Simulation summary

## Al₃B₅N₈ (Pm), at 1 GPa
HSE06@PBE results
calculated E_g (direct): 3.289 eV

## Ga3AlN4 (P-43m), +1% uniaxial strain along [111]
GGA-PBE results
E_strained − E_unstrained: 1.216 meV atom⁻¹
tension-positive uniaxial stress: 3.515 GPa

## 3R-Se₂Ta, initial structure: R3m, variant 1
rev-vdW-DF2 results
remark: doubtful: it includes the strain energy of another functional's geometry
ΔH_f: -0.81 eV per atom

## Ba2YNbO6 (Fm-3m), +1% biaxial strain in the (111) plane
RPBE results
E_strained − E_unstrained: 1.906 meV atom⁻¹
mean in-plane stress σ_∥ (positive = tensile): 2.138 GPa

## Co₄CuNi₃ (Pmmm)
PET-OMat-S (machine-learned potential) results
remark: without LO-TO splitting
highest phonon wavenumber at q = 0 (without LO–TO splitting): 268 cm⁻¹

## N₂W (Fd3̄m)
GGA-PBE results
lowest ω_opt(Γ) (< 0 if imaginary): 78.26 cm⁻¹
birefringence (n_e − n_o): 0.000

## HfO₈TiZr₂ (C222)
LDA results
average electron effective mass: 0.78 mₑ

## trigonal Se (P3₂21)
r²SCAN results
remark: doubtful: it relaxed to a cell whose proportions differ from the given one's by over 8%
bulk modulus: 14 GPa
measured: bulk modulus 9.1 GPa (hexagonal, 298 K)

## MgO₂Zn (Cm)
BLYP results
calculated E_g: 2.02 eV
measured: MgO2Zn (alloy, P63mc): band gap 4.5 eV (film)

## rock-salt SSr (Fm3̄m)
GGA-PBEsol results
cell volume per atom: 26.6 Å3/atom
measured: volume 27.14 Å³/atom (diffraction)

## cubic PbHfO3 (Pm-3m)
rSCAN results
Hill shear modulus: 97.42 GPa
Young's modulus (Voigt–Reuss–Hill average): 248.7 GPa
single-crystal elastic constant C11: 359.7 GPa
single-crystal elastic constant C12: 98.13 GPa
single-crystal elastic constant C44: 79.88 GPa

## hcp Ni, ferromagnetic (0001) sheets with alternating magnetization
GGA-PBE results
max. atomic spin moment m_s: 0.263 μB
total energy relative to the FM-initialised calculation: 53.72 meV per Ni atom
measured: Ni (fcc, Fm-3m): ordered moment 0.6 μB (for Ni, 0 K, neutron diffraction)